Computed values

HfTaW3Re in #160 was studied in r2SCAN meta-GGA, where its volume per atom equals 17 Å³/atom.
Within r2SCAN meta-GGA, Y2NiB3 in #47 is found to have a volume per atom of 13 Å³/atom.
Within r2SCAN meta-GGA, chalcopyrite ZnGeP2 is found to have a volume per atom of 20 Å³/atom. As measured, it has a volume of 20.05 Å³/atom (diffraction).
Ti5O9 in C2/m was studied in DFT (PBEsol), where its volume per atom equals 11 Å³/atom. Measurements on Ti5O9 (P-1) find a volume of 10.61 Å³/atom (diffraction).